DFT results

Within r²SCAN+rVV10, β-Ag2Te (P21/c) is found to have a bulk modulus B0 of 66 GPa. Experiment gives it a bulk modulus of 66.48 GPa (monoclinic beta-Ag2Te, powder, 300 K, high-pressure XRD).
Within hybrid DFT (HSE06), MgTeO4 (P21/c) is found to have a calculated band gap of 3.44 eV.
Within the study of doping limits (r²SCAN, against HSE06's band edges), Ba2AuBi (Fm-3m) is found to have an E_pin(p-type) − E_VBM of 0.36 eV.
Within DFT (r2SCAN), Ta14Al28C35O (R3) (no spin) is found to have an E_form of -0.34 eV/atom.